r2SCAN predicts that Sn3Li8Na4Sb (P63mc) has a magnetic moment per atom of 0.00 Bohr magnetons per atom.
HSE06 gives Ca2Ge3O8 (R-3m) an average volume per atom of 11.7 Å^3/atom.
r2SCAN+U predicts that KFeO2 (Pna21) has an enthalpy of formation of -1.79 eV/atom. Measurements on KFeO2 (Pbca) find a formation enthalpy of -1.79 eV/atom (298 K, thermochemical tables).
r2SCAN predicts that Al4ZnAs4Se (R3m) has an average volume per atom of 22.9 Å^3/atom.
r2SCAN predicts that a SnTi2O6(10-11) slab (P321) has a surface energy σ of 1.22 J m⁻².
r2SCAN gives the (210) surface of ScSi (Pnma) a work function Φ of 4.14 eV.
phonons alone in r2SCAN, at 300 K predicts that Mn5Si3-type Y5Si3 has an electron λ_mfp (300 K, r2SCAN, any SOC correction applied) of 3.4 nm and a resistivity due to electron-phonon scattering at 300 K of 132.13 μΩ cm. In the lab, it shows a resistivity of 102 μΩ cm (293 K).
r2SCAN gives Ti2MgO5 (Cmc21) a magnetic moment per atom of 0.00 Bohr magnetons per atom.
r2SCAN+rVV10 predicts that In2Sb2Te5 (R-3m) has an enthalpy of formation of -0.27 eV/atom.
HSE06 predicts that MgC2 (P42/mnm) has an enthalpy of formation of 0.41 eV/atom. As measured, it has a formation enthalpy of 21 kcal/mol, or 0.304 eV/atom (298 K).
r2SCAN+rVV10 gives AuPtTe4 (C2/m) a bulk modulus B of 61 GPa.
G0W0 with spin-orbit coupling gives SrBr2 (P4/n) a theoretical band gap E_g of 6.80 eV.